DFT results

## AuTh3C [Cmcm]
r2SCAN meta-GGA results
shear modulus: 35 GPa
Young's modulus: 92 GPa

## diaspore (AlO2H)
r2SCAN meta-GGA results
shear modulus: 121 GPa
Young's modulus: 289 GPa
expt.: shear modulus 117.2 GPa (by Brillouin spectroscopy, on a single crystal)

## ZrVF6 [Fm-3m]
r²SCAN+U results
shear modulus: 35 GPa
Young's modulus: 92 GPa

## V5Li3O10 [P1]
r²SCAN+U results
shear modulus: 54 GPa
Young's modulus: 136 GPa

## SnI2Cl2 [C2/c]
r²SCAN+rVV10 results
shear modulus: 4 GPa
Young's modulus: 10 GPa

## Mg3MoN4 [Pmn21]
r2SCAN meta-GGA results
shear modulus: 60 GPa
Young's modulus: 155 GPa

## SrAlSi5O2N7 [P1]
r2SCAN meta-GGA results
shear modulus: 75 GPa
Young's modulus: 193 GPa

## Ga2SiTe [I-42d]
r2SCAN meta-GGA results
shear modulus: 36 GPa
Young's modulus: 89 GPa

## BeCaO2 [I-42d]
r2SCAN meta-GGA results
shear modulus: 56 GPa
Young's modulus: 149 GPa

## Ga2Si2O7 [C2/c]
r2SCAN meta-GGA results
shear modulus: 72 GPa
Young's modulus: 182 GPa

## Ta2HfB2 [P4/mbm]
r2SCAN meta-GGA results
shear modulus: 164 GPa
Young's modulus: 397 GPa

## Al5Mn [P-62m]
r2SCAN meta-GGA results
shear modulus: 58 GPa
Young's modulus: 139 GPa

## FeCo3Ge [Cmcm]
r2SCAN meta-GGA results
shear modulus: 97 GPa
Young's modulus: 249 GPa

## Ta2Zn3O8 [C2/c]
r2SCAN meta-GGA results
shear modulus: 46 GPa
Young's modulus: 123 GPa

## Al3Fe2Si [Fd-3m]
r2SCAN meta-GGA results
shear modulus: 94 GPa
Young's modulus: 229 GPa

## Al3Mn4Ti2 [P-3m1]
r2SCAN meta-GGA results
shear modulus: 67 GPa
Young's modulus: 161 GPa

## hexagonal Mg3BN3
r²SCAN+rVV10 results
shear modulus: 40 GPa
Young's modulus: 108 GPa

## VCo2Si [Fm-3m]
r2SCAN meta-GGA results
shear modulus: 110 GPa
Young's modulus: 287 GPa

## KAgSe [P4/nmm]
r²SCAN+rVV10 results
shear modulus: 15 GPa
Young's modulus: 40 GPa

## AgLiI2 [P3m1]
r2SCAN meta-GGA results
shear modulus: 5 GPa
Young's modulus: 14 GPa

## Co8Mn3Si5 [Pm-3m]
r2SCAN meta-GGA results
shear modulus: 128 GPa
Young's modulus: 326 GPa

## InMoHf2 [P4/mmm]
r2SCAN meta-GGA results
shear modulus: 61 GPa
Young's modulus: 158 GPa

## Al4CoFe2 [I4/mmm]
r2SCAN meta-GGA results
shear modulus: 122 GPa
Young's modulus: 279 GPa

## VTiN [Pmn21]
r2SCAN meta-GGA results
shear modulus: 141 GPa
Young's modulus: 354 GPa